Sn2Ge4SiC (Fmm2), +2.4% [001] uniaxial strain by r2SCAN -> density of states within about 0.2 eV of the Fermi energy 0.035 states/eV per atom, strain energy per atom 4.033 meV atom⁻¹, σ (uniaxial, tension positive) 2.495 GPa
Y2MnRe3Al4C2 (Fmmm) by MACE-MPA-0 (machine-learned potential) -> cell volume per atom 15 Å^3/atom
Sc3In3TiSe8 (R-3m) by PET-OMAD-S+D3(BJ) (machine-learned potential) (remark: without LO-TO splitting) -> highest Γ-point phonon frequency 302 cm^-1
Co2B (dicobalt boride) (C2/m) by SevenNet-0 (machine-learned potential) -> heat of formation -0.3 eV atom⁻¹
HfTe2 (hafnium ditelluride) (P63mc) by optPBE-vdW -> heat of formation -0.8 eV atom⁻¹
Nb8MoW (P-1) by PET-OMat-S (machine-learned potential) -> Hill-averaged shear modulus G_H 21.58 GPa, VRH-averaged elastic modulus E 62.33 GPa, highest Gamma-point phonon wavenumber of the calculated cell 212.3 cm^-1, mixing enthalpy with respect to I4/m Nb4Mo and I4/m Nb4W -0.159 meV atom⁻¹, Hill-averaged Poisson ratio 0.444, polycrystalline longitudinal elastic wave velocity v_l 4.742 km s⁻¹
Ca2MgPAs (Cmc21), (010)-plane biaxial strain: +2.4% by r2SCAN -> strain energy per atom 8.723 meV atom⁻¹, ⟨σ_∥⟩ (tension positive) 2.304 GPa
TlScF6 (R-3) by HSE06 -> cell parameter along the c axis 14.44 Å, ρ_calc 4.332 g/cm³, mean nearest-neighbour distance 2.033 Å, minimum first-shell distance around Sc 2.016 Å, maximum distance from Sc to its first-shell neighbors 2.016 Å
NbV7Ru4 (Cm) by PBEsol -> mean bond length at the V site for 8-fold coordination 2.582 Å, mean bond length at the Nb site for 8-fold coordination 2.618 Å
BaTa2O6 (C2/m) by HSE06 -> theoretical minimum direct band gap 5.731 eV [experiment: BaTa2O6 (tetragonal, P4/mbm): band gap 3.8 eV]
Cu2NbAs2 (P-3m1) by PBEsol -> bulk modulus 138 GPa
NbTiGe (I4/mmm) by optB88-vdW -> density of states within about 0.4 eV of the Fermi energy 0.680 states/eV per atom
Ba2Sc2AsP (Imma) by HSE06 -> density of states within about 0.4 eV of the Fermi energy 0.581 states/eV per atom
KHClI (Pm), at 2 GPa by HSE06 -> theoretical minimum direct band gap 4.748 eV
MgZnCd3Te5 (P1) by PBEsol -> cell volume per atom 33 Å^3/atom
YZn2AlSi (Imm2) by r2SCAN+rVV10 -> density of states within about 0.2 eV of the Fermi energy 0.310 states/eV per atom
Fr2LuAgI3Br3 (Fmm2) by OFR2 -> reciprocal of the direction-averaged inverse hole effective mass 0.559 m₀
Zn8Sn3GeO16 (Cm) by PBEsol -> theoretical E_gap 0.2 eV
SrCaGe2TeS3 (Pm) by MS-B86bl -> cell volume per atom 27 Å^3/atom
InAl3N4 (Amm2), (001)-plane biaxial strain: +3% by PBEsol (remark: without LO-TO splitting) -> highest Γ-point phonon frequency 712 cm^-1
LaLuTa2O8 (C2) by PBEsol (remark: without LO-TO splitting) -> highest Γ-point phonon frequency 798 cm^-1
D019 Ni3Sn, +1.2% [1-100] uniaxial strain by r2SCAN -> cell volume per atom 13 Å^3/atom [experiment: unstrained Ni3Sn (P63/mmc): volume 12.89 Å³/atom (diffraction)]
HgIn2TeSe3 (Cm) by HSE06 -> heat of formation -0.5 eV atom⁻¹
Cu2CdSnSeTe3 (Cm) by r2SCAN -> heat of formation -0.3 eV atom⁻¹